{"compound": "TiGeO4", "space_group": "No. 12", "method": "rigid-ion Morse (force field)", "atomic volume [Å^3/atom]": 11}
{"compound": "La3NbO7", "space_group": "Cmcm", "method": "SevenNet-0 (machine-learned potential)", "atomic volume [Å^3/atom]": 15, "expt.": "volume 15.01 Å³/atom (diffraction)"}